Calculations on S (P3221) with DFT-PBEsol yield an elastic constant C<sub>33</sub> of 121.1 GPa, an elastic constant C<sub>44</sub> of 9.51 GPa and a Poisson's ratio from the Hill-averaged bulk and shear moduli of 0.262. Experimentally, S (amorphous, glassy) has a Poisson's ratio of 0.379 (273 K).
Calculations on Na2MgGeO4 (Pmm2) with DFT-PBEsol yield an E<sub>f</sub> of -1.9 eV/atom.
Calculations on Y2NBr3 (Ibam) (at 3 GPa) with HSE06@PBE yield a computed minimum direct band gap of 4.320 eV.
Calculations on PbSiCSn (Pmm2, No. 25) (uniaxial [010] strain of -1%) with rev-vdW-DF2 yield a length of lattice vector a of 3.128 angstrom, a lattice constant b of 3.378 angstrom, a c of 8.521 angstrom, a mass per unit volume of 6.749 g/cm^3, a mean nearest-neighbour (NN) spacing of 2.215 angstrom and a minimum first-shell distance around Si of 1.834 angstrom.
Calculations on GeSi<sub>2</sub>O<sub>6</sub> (C222, No. 21) with DFT-r2SCAN (remark: doubtful) yield a directional harmonic mean hole mass ⟨1/m<sub>h</sub>*⟩⁻¹ of 3.084 m_0.
Calculations on Sr<sub>2</sub>Mn<sub>2</sub>O<sub>5</sub> (Pbam, No. 55) with SCAN (remark: not the ground state) yield a maximum site-projected spin moment of 3.588 Bohr magnetons. Experimentally, it has an ordered moment of 3.44 μB (for Mn, 20 K, neutron powder diffraction).
With DFT-r2SCAN, we obtain for CsCl-type PdMn (remark: not the ground state) a magnetic moment of 2.3 μ_B/atom.
With PW91, we obtain for GaP (ε<sub>biax</sub> = -1% in the (110) plane) (remark: without LO-TO splitting) a top zone-centre optical mode of 362 cm^-1. When unstrained GaP (zinc blende, F-43m) is measured, the highest zone-centre phonon is 367 cm⁻¹ (Raman spectroscopy).
Calculations on SrCaTiZrO<sub>6</sub> (F-43m, No. 216) with DFT-HSE06 yield a computed energy band gap of 4.0 eV.
With DFT-PBEsol, we obtain for Hf<sub>2</sub>SnO<sub>6</sub> (P-3m1, No. 164) (pressurized to 5 GPa) a directional harmonic mean hole mass ⟨1/m<sub>h</sub>*⟩⁻¹ of 0.972 m_0.
With DFT-PBEsol, we obtain for LaLuO<sub>3</sub> (P2<sub>1</sub>/m, No. 11) a computed minimum direct band gap of 4.026 eV. In the lab, LaLuO3 (Pnma) shows an optical gap of 5.6 eV (at an unstated temperature, on a single crystal).
With TASK, we obtain for GaAlP2 (P-4m2) (+0.5% biaxial strain in the (001) plane) a directional harmonic mean hole mass ⟨1/m<sub>h</sub>*⟩⁻¹ of 0.312 m_0.
Calculations on TiTa<sub>3</sub>NbC<sub>5</sub> (R3m, No. 160) (ε<sub>biax</sub> = +0.75% in the (10-10) plane) with SevenNet-l3i5 (machine-learned potential) yield an energy difference ΔE with respect to the unstrained lattice of 1.974 meV/atom and an average of the two in-plane principal stresses (tension taken as positive) of 3.775 GPa.
With DFT-PBEsol, we obtain for tetragonal BaTiO<sub>3</sub> (P4mm, No. 99) (uniaxial [001] strain of -0.5%) a ⟨ε<sub>⊥</sub>⟩ of 0.112 %.
With DFT (LDA), we obtain for ZrNbN<sub>2</sub> (P3m1, No. 156) (under +2.25% shear between [11-20] and [1-100]) a DOS within ~0.4 eV of E<sub>F</sub> of 0.407 states/eV per atom.
With DFT-HSE06, we obtain for CdZnSeTe (P3m1) a computed energy band gap of 1.5 eV.
With r²SCAN+D3(BJ), we obtain for Hf<sub>2</sub>ZrS<sub>5</sub>Se (P3m1, No. 156) (ε<sub>biax</sub> = +1.5% in the (0001) plane) a directional harmonic mean hole mass ⟨1/m<sub>h</sub>*⟩⁻¹ of 0.350 m_0, an energy difference ΔE with respect to the unstrained lattice of 5.127 meV/atom and an average of the two in-plane principal stresses (tension taken as positive) of 2.435 GPa.
With PBE+rVV10L, we obtain for Ba<sub>2</sub>TiRuO<sub>6</sub> (Fm-3m, No. 225) an atomic volume of 13 Å³ per atom.
With DFT-HSE06, we obtain for tetragonal MgScTe₂I (I4̄m2) a computed minimum direct band gap of 1.652 eV.
Calculations on Cd<sub>5</sub>S<sub>3</sub>Se<sub>2</sub> (R3m, No. 160) (ε<sub>biax</sub> = +1% in the (0001) plane) with DFT-PBEsol yield an atomic volume of 26 Å³ per atom.
Calculations on SrFe2ZrO6 (Imm2) (+1% biaxial strain in the (001) plane) with DFT-PBE yield a DOS within ~0.2 eV of E<sub>F</sub> of 0.613 states/eV per atom, a near-E<sub>F</sub> spin polarization of -52.99 % and a maximum site-projected spin moment of 2.883 Bohr magnetons.
With MACE-MPA-0 (machine-learned potential), we obtain for Sn2Ge3Pb3 (P3m1) (remark: without LO-TO splitting) a top zone-centre optical mode of 198 cm^-1.
With GFN1-xTB (tight binding), we obtain for PbSi<sub>5</sub>N<sub>8</sub> (R-3m, No. 166) (remark: without LO-TO splitting) a top zone-centre optical mode of 735 cm^-1.
Calculations on Fe<sub>2</sub>BiAsO<sub>6</sub> (R3, No. 146) (FM state) with DFT-PBEsol yield a DOS within ~0.2 eV of E<sub>F</sub> of 0.403 states/eV per atom, a near-E<sub>F</sub> spin polarization of -99.90 % and a maximum site-projected spin moment of 3.533 Bohr magnetons.
With DFT-PBEsol, we obtain for LaPtSn (P-62m) an atomic volume of 23 Å³ per atom. In experiments on LaPtSn (Pnma), the volume is 23.63 Å³/atom (diffraction).
Calculations on W<sub>5</sub>Mo<sub>2</sub> (Fmmm, No. 69) (ε<sub>biax</sub> = -3% in the (001) plane) with EAM (force field) yield an energy difference ΔE with respect to the unstrained lattice of 52.32 meV/atom and an average of the two in-plane principal stresses (tension taken as positive) of -18.58 GPa.
Calculations on LiLaGeP2 (Pmmm) with DFT-PBE yield an atomic volume of 20 Å³ per atom.
With DFT-PBEsol, we obtain for TiNbMo2 (P2/m) an atomic volume of 16 Å³ per atom.
Calculations on Fe2Pt3Ni3 (P4mm) with revTPSS yield a DOS within ~0.2 eV of E<sub>F</sub> of 0.803 states/eV per atom, a near-E<sub>F</sub> spin polarization of -52.52 % and a maximum site-projected spin moment of 3.098 Bohr magnetons.
With CHGNet 0.3.0 (machine-learned potential), we obtain for hexagonal La<sub>2</sub>O<sub>3</sub> a shear modulus (VRH average) of 17.34 GPa, a VRH-averaged elastic modulus E of 49.52 GPa, an elastic constant C<sub>11</sub> of 168.8 GPa, an elastic constant C<sub>12</sub> of 120.6 GPa, an elastic constant C<sub>13</sub> of 84.46 GPa and an elastic constant C<sub>33</sub> of 133.8 GPa.
Calculations on Hf<sub>2</sub>ZrTiS<sub>2</sub>Se<sub>6</sub> (Cm, No. 8) with r²SCAN+D3(BJ) yield a minimum first-shell distance around Hf of 2.533 angstrom and a maximum distance from Hf to its first-shell neighbors of 2.660 angstrom.
With DFT-PBEsol, we obtain for Nb<sub>4</sub>CN<sub>2</sub> (I4/mmm, No. 139) an atomic volume of 12 Å³ per atom.